GFN1-xTB (tight binding) run on zinc-blende SiGe, +1% (111) biaxial strain finished: cell volume per atom = 23.5 Å^3/atom
DFT (PBEsol) run on Sn2Ge5Si (space group P3m1, No. 156) finished: cell volume per atom = 25.3 Å^3/atom
hybrid DFT (HSE06) run on Mg5ZnSe6 (space group Cm, No. 8) finished: me* = 0.20 m0
ωB97X run on BAl2P2As (space group P3m1, No. 156) finished: calculated smallest direct gap = 6.099 eV
DFT (r2SCAN) run on B7P2As3Sb2 (space group R3m, No. 160) finished: cell volume per atom = 14.3 Å^3/atom
DFT (r2SCAN) run on CdSiP2 (space group I-42d, No. 122), +2% (100) biaxial strain finished: cell volume per atom = 21.7 Å^3/atom
DFT-LDA run on GaAlN2 (space group P3m1, No. 156) finished: cell volume per atom = 10.9 Å^3/atom
DFT-LDA run on ScAuGe (space group F-43m), +1.6% uniaxial strain along [111] finished: calculated smallest direct gap = 0.925 eV
DFT (r2SCAN) run on Sc2O (space group P63mc, No. 186) finished: ρλ along the c-axis = 15.31 10⁻¹⁶ Ω m²
HISS run on Lu4C3 (space group I-43d, No. 220) finished: calculated bandgap energy = 1.55 eV
DFT (r2SCAN) run on NiAlSb (space group F-43m, No. 216) finished: unit cell dimension a = 5.915 Å, density ρ = 6.659 g/cm³, mean nearest-neighbour (NN) spacing = 2.561 Å
DFT (r2SCAN) run on ZrAuInSn (space group Pmmm, No. 47) finished: room-temperature resistivity = 24.7 micro-ohm cm
PET-OMat-S (machine-learned potential) run on TaNb2Mo5 (space group I4/mmm, No. 139) finished: frequency of the lowest Γ-point optical mode (negative values denote imaginary frequencies) = 122.4 cm^-1
DFT (PBEsol) run on Pd4AuIn (space group C2/m, No. 12), P = 12 GPa finished: density of states within about 0.2 eV of the Fermi energy = 0.454 states/eV per atom
DFT (r2SCAN) run on Al3In2NAs4 (space group Imm2, No. 44) finished: heat of formation = -0.43 eV per atom
DFT (PBEsol) run on Li3TlI4 (space group Cmmm, No. 65) finished: cell volume per atom = 30.0 Å^3/atom
PET-MAD-S 1.6 (machine-learned potential) run on As3AlN3Sb (space group Cm, No. 8) finished: frequency of the lowest Γ-point optical mode (negative values denote imaginary frequencies) = -215.8 cm^-1
DFT (PBEsol) run on YSi2TaO8 (space group I-4m2, No. 119) finished: compression modulus = 215 GPa
DFT (r2SCAN) run on TiW4 (space group R-3m, No. 166), fixed TiTa4 cell finished: density of states within about 0.2 eV of the Fermi energy = 0.596 states/eV per atom
hybrid DFT (HSE06) run on rhombohedral perovskite LaAlO3, +1.2% [1-100] uniaxial strain finished: calculated smallest direct gap = 5.116 eV; vs experimental value: unstrained LaAlO3 (rhombohedral perovskite, R-3c): band gap = 5.5 eV (single crystal, 300 K, VUV optical absorption)
DFT (PBEsol) run on Ag3ZrF7 (space group Cm) finished: modulus of rigidity (Hill average) = 10.14 GPa, Young's modulus E in the Hill approximation = 28.02 GPa, polycrystalline Poisson's ratio ν (Hill average) = 0.381, longitudinal sound velocity vl (polycrystalline) = 3.053 km s⁻¹, speed of sound (shear waves, polycrystal) = 1.338 km s⁻¹
PBEsol+DMFT run on Sc4Nb4Sn3Ge (space group I4mm, No. 107) finished: calculated bandgap energy = 0.00 eV
PET-OMat-S (machine-learned potential) run on Y3ScC2S2 (space group P3m1, No. 156) finished: heat of formation = -1.31 eV per atom
MS0 run on SrMgAg2Ga2 (space group P-3m1, No. 164) finished: heat of formation = -0.38 eV per atom
DFT (PBEsol) run on shandite-type Ni3In2Se2, -2.25% (11-20) biaxial strain finished: calculated bandgap energy = 0.00 eV
hybrid DFT (HSE06) run on K2Ag2TiS4 (space group C222) (remark: without LO-TO splitting) finished: ω_max(Γ) = 418 cm^-1
DFT (PBEsol) run on AuCuGa2Se4 (space group I-4, No. 82) finished: frequency of the lowest Γ-point optical mode (negative values denote imaginary frequencies) = 25.28 cm^-1
DFT-LDA run on RbSrIrH6 (space group F-43m, No. 216) (remark: without LO-TO splitting) finished: ω_max(Γ) = 2035 cm^-1
DFT (r2SCAN) run on TaAgPtPd (space group I-4m2, No. 119) finished: density of states within about 0.2 eV of the Fermi energy = 0.823 states/eV per atom, ⟨vF⟩ = 2.719 10⁵ m/s, orientationally averaged unscreened plasma frequency = 3.991 eV, Drude ħω_p (ab-plane component) = 4.621 eV, ħω_p,c = 2.253 eV, ⟨ρλ⟩ (orientational average) = 11.97 10⁻¹⁶ Ω m²
DFT (PBEsol) run on Co2NiAl (space group P4/mmm, No. 123), -3% [110] uniaxial strain finished: frequency of the lowest Γ-point optical mode (negative values denote imaginary frequencies) = 189.8 cm^-1
EAM (force field) run on Pt5Au (space group P4/mmm, No. 123), -2.4% (001) biaxial strain finished: cell volume per atom = 15.9 Å^3/atom
DFT (PBEsol) run on Ag3BiSe4 (space group P-43m, No. 215) finished: heat of formation = -0.03 eV per atom